LDA gives B2 PdMn [No. 221] a V/N of 14 Å³ per atom. Experiment gives it a volume of 15.63 Å³/atom (diffraction).